{"compound": "Hf₂ZrNbN₄", "space_group": "#65", "system": "-1.5% uniaxial strain along [001]", "method": "PET-OMAD-S (machine-learned potential)", "volume [Å³ per atom]": 11.2}
{"compound": "La₃TiAl₂O₉", "space_group": "#123", "system": "+1% biaxial strain in the (001) plane", "method": "GGA-PBEsol", "volume [Å³ per atom]": 11.4}
{"compound": "Pd", "space_group": "#225", "method": "GGA-PBE", "volume [Å³ per atom]": 15.3, "experiment": "volume 14.71 Å³/atom (diffraction)"}
{"compound": "MgAg2In", "space_group": "Fm-3m", "method": "r²SCAN", "volume [Å³ per atom]": 18.7}
{"compound": "spinel FeCr₂S₄", "space_group": "#227", "system": "at 4 GPa", "method": "PET-OMat-S (machine-learned potential)", "volume [Å³ per atom]": 16.7, "experiment": "FeCr2S4 (Fd-3m) at ambient pressure: volume 17.83 Å³/atom (diffraction)"}
{"compound": "Mo₂Re₂ZnAl", "space_group": "#8", "method": "GGA-PBEsol", "volume [Å³ per atom]": 14.6}
{"compound": "CaBe₂As₂", "space_group": "#164", "system": "+2% uniaxial strain along [0001]", "method": "GGA-PBEsol", "volume [Å³ per atom]": 17.6}
{"compound": "zinc-blende CdTe", "system": "-2.4% biaxial strain in the (001) plane", "method": "bond-order (force field)", "volume [Å³ per atom]": 33.4, "experiment": "unstrained CdTe (F-43m): volume 34.01 Å³/atom (diffraction)"}
{"compound": "CdHgSSe", "space_group": "#156", "method": "PBE+D3(BJ)", "volume [Å³ per atom]": 27.2}
{"compound": "Fe₇Ru", "space_group": "#229", "method": "GGA-PBEsol", "volume [Å³ per atom]": 11.4}
{"compound": "Mg3Zn3In4N8", "space_group": "C2", "method": "GGA-PBEsol", "volume [Å³ per atom]": 13.6}
{"compound": "NiAs-type PtBi", "method": "SevenNet-l3i5 (machine-learned potential)", "volume [Å³ per atom]": 23.7, "experiment": "volume 22.13 Å³/atom (diffraction)"}
{"compound": "LiZn₂", "space_group": "#191", "method": "GGA-PBE", "volume [Å³ per atom]": 15.2}
{"compound": "TiW₂NbO₈", "space_group": "#10", "method": "GGA-PBEsol", "volume [Å³ per atom]": 11.0}
{"compound": "purple plague (AuAl₂)", "space_group": "#225", "method": "PET-OMat-S (machine-learned potential)", "volume [Å³ per atom]": 18.4, "experiment": "volume 18.00 Å³/atom (diffraction)"}
{"compound": "Cd₃STe₂", "space_group": "#8", "method": "r²SCAN", "volume [Å³ per atom]": 31.7}
{"compound": "tetragonal WO₃", "space_group": "#129", "method": "r2SCAN+rVV10", "volume [Å³ per atom]": 13.9, "experiment": "volume 13.83 Å³/atom (diffraction)"}
{"compound": "TaRuCoAl", "space_group": "#99", "method": "GGA-PBE", "volume [Å³ per atom]": 14.0}
{"compound": "Ti2GeO6", "space_group": "C2", "method": "MACE-MPA-0 (machine-learned potential)", "volume [Å³ per atom]": 18.2}
{"compound": "rock-salt AlN", "method": "PET-MAD-S 1.6 (machine-learned potential)", "volume [Å³ per atom]": 8.2, "experiment": "AlN (P63mc): volume 10.43 Å³/atom (diffraction)"}
{"compound": "Mo₂CoNiSi₂", "space_group": "#166", "system": "-0.75% uniaxial strain along [11-20]", "method": "GGA-PBEsol", "volume [Å³ per atom]": 14.2}
{"compound": "KLaSn₂O₆", "space_group": "#121", "method": "MACE-MPA-0 (machine-learned potential)", "volume [Å³ per atom]": 13.6}
{"compound": "NbRu", "space_group": "P4/mmm", "system": "at 3 GPa", "method": "GGA-PBE", "volume [Å³ per atom]": 15.8, "experiment": "NbRu (P4/mmm) at ambient pressure: volume 15.88 Å³/atom (diffraction)"}
{"compound": "ZnHgSTe", "space_group": "#25", "method": "Stillinger-Weber (force field)", "volume [Å³ per atom]": 26.4}